Computed values

In the lab, the (110) surface of GaSb (F-43m) shows an electron affinity of 4.06 eV (single crystal, (110) face, photoelectric threshold minus gap). We ran LDA on the (110) surface of zinc-blende GaSb [F-43m] (6.6 Å film) and found that its CBM depth below vacuum is 4.77 eV.
Measurements on SSn (Pnma) find a volume of 24.54 Å³/atom (diffraction). When α-SSn [Pnma] is calculated with MS2, the volume per atom is 24.0 Å³ per atom.
When a sheet of Sc4COCl4 [P2/m] (1 layer) is calculated with PBE+D3(BJ), the avg. NN distance rNN is 2.386 Å, the distance between the outermost atomic planes is 5.779 Å, the unit-cell parameter a is 3.371 Å and the lattice constant b is 5.846 Å.
We ran PBE on C_N (next to 2 B) in a sheet of AlBN2 (on 1 of 16 sublattice sites) and found that its CBM depth below vacuum is 4.04 eV.
We ran MS2 on a neutral Te vacancy (6-fold site) in a sheet of Sb2SSeTe (20-atom cell) (remark: doubtful) and found that its CBM depth below vacuum is 4.57 eV.
When BaSr2Zr2Nb2O12 [R3m] is calculated with LDA, the me* is 0.57 m₀.
We ran r2SCAN on the (001) surface of rock-salt HfN [Fm-3m] (6.7 Å film) and found that its avg. NN distance rNN is 2.192 Å, its slab thickness d between the centres of the outermost atoms is 4.713 Å and its minimum distance between any two atoms is 2.119 Å.
When monoclinic Bi2In2Ni3(001) surface [C2/m] (15.4 Å thin film) is calculated with r2SCAN, the E_vac − EF is 4.25 eV.